First-principles data

PBEsol run on wurtzite CdTe (P63mc) finished: atomic volume = 34.2 Å³ per atom [lab value: CdTe (F-43m): volume = 34.01 Å³/atom (diffraction)]
SevenNet-0 (machine-learned potential) run on trigonal As1 In3 P2 (P3m1, No. 156), +2% biaxial strain in the (0001) plane finished: atomic volume = 28.0 Å³ per atom
PBE+D3(BJ) run on tetragonal Al1 I2 Ti5 (I4/mmm, No. 139), -3% uniaxial strain along [001] finished: atomic volume = 20.6 Å³ per atom
PBEsol run on rhombohedral Hf1 O6 Sc2 Sr1 (R32, No. 155) finished: atomic volume = 12.4 Å³ per atom